First-principles data

KCd2InS4 (I-42m, tetragonal); r2SCAN (remark: doubtful: it relaxed to a cell whose proportions differ from the given one's by over 8%); min. optical phonon freq. at Γ (imag. as negative): 54.15 cm^-1
AuBiOSe (P4/nmm, tetragonal); SevenNet-l3i5 (machine-learned potential); min. optical phonon freq. at Γ (imag. as negative): -89.06 cm^-1
FrLiHgS2 (I-4m2, tetragonal); PET-MAD-S 1.6 (machine-learned potential); min. optical phonon freq. at Γ (imag. as negative): 40.98 cm^-1
Ru2NiSn (P4/mmm); LDA; min. optical phonon freq. at Γ (imag. as negative): 56.50 cm^-1
ZrZnPbAl (Pmmm); PET-OMat-S (machine-learned potential); min. optical phonon freq. at Γ (imag. as negative): 85.89 cm^-1
FeCoPd5 (R3m, rhombohedral); EAM (force field); min. optical phonon freq. at Γ (imag. as negative): 43.01 cm^-1
MgErCu2 (Fm-3m, cubic); r2SCAN (remark: not the ground state); min. optical phonon freq. at Γ (imag. as negative): 87.00 cm^-1
C5H12Cl2N4OZn (P-1, triclinic), at 3 GPa; r²SCAN+D3(BJ); min. optical phonon freq. at Γ (imag. as negative): 44.76 cm^-1
NaAgO2 (Pmmm, orthorhombic); MACE-MPA-0 (machine-learned potential); min. optical phonon freq. at Γ (imag. as negative): 54.82 cm^-1
Rh4Cu6NiRu (P-1); PET-OMat-S (machine-learned potential); min. optical phonon freq. at Γ (imag. as negative): 94.08 cm^-1
AgAu2Sn4 (R-3m, rhombohedral); PBEsol; min. optical phonon freq. at Γ (imag. as negative): 33.21 cm^-1
silica (P21/c, monoclinic), (100) in-plane biaxial strain of -2.25%, no out-of-plane cell relaxation; r2SCAN; min. optical phonon freq. at Γ (imag. as negative): 26.94 cm^-1
MgHg3Se3Te (Pmm2, orthorhombic); MACE-MPA-0 (machine-learned potential); min. optical phonon freq. at Γ (imag. as negative): -66.76 cm^-1
C14H12N2O4 (P-1, triclinic), at 3 GPa; r²SCAN+D3(BJ); min. optical phonon freq. at Γ (imag. as negative): 78.92 cm^-1
ordered W0.25Mo0.75 (P2/m, monoclinic); PET-OMat-S (machine-learned potential); min. optical phonon freq. at Γ (imag. as negative): 133.8 cm^-1
TiIr2 (Cmmm, orthorhombic); PBEsol; min. optical phonon freq. at Γ (imag. as negative): 93.07 cm^-1
BaMgBiTaO6 (F-43m, cubic); PBEsol; min. optical phonon freq. at Γ (imag. as negative): -260.8 cm^-1
In3AlP2Sb2 (P3m1); PET-OMAD-S (machine-learned potential); min. optical phonon freq. at Γ (imag. as negative): 24.32 cm^-1
Mo2CrPtN (P4/mmm); MACE-MPA-0 (machine-learned potential); min. optical phonon freq. at Γ (imag. as negative): 90.94 cm^-1
strontium lanthanum gallate (I4mm, tetragonal); r2SCAN; min. optical phonon freq. at Γ (imag. as negative): 99.89 cm^-1; ε∞ (isotropic average): 4.213; n_avg (long-wavelength limit, mean over directions): 2.053; birefringence Δn (ne − no): 0.039; vs measured: SrLaGaO4 (tetragonal K2NiF4 type, I4/mmm): electronic permittivity = 4.05 (single crystal, along c, 10 K, far-infrared reflectance); SrLaGaO4 (alloy, I4/mmm): refractive index = 2.0189 (in the basal plane, ellipsometry at 488 nm)
Ti4CrS4 (I4/m, tetragonal); MACE-MPA-0 (machine-learned potential); min. optical phonon freq. at Γ (imag. as negative): 109.0 cm^-1
LaIrCoSi2 (I-4m2); MACE-MPA-0 (machine-learned potential); min. optical phonon freq. at Γ (imag. as negative): 108.2 cm^-1
Rh2RuAl4 (R3m, rhombohedral); MACE-MPA-0 (machine-learned potential); min. optical phonon freq. at Γ (imag. as negative): 43.09 cm^-1
Y2W (I4/mmm, tetragonal), at 2 GPa; r2SCAN; min. optical phonon freq. at Γ (imag. as negative): 100.5 cm^-1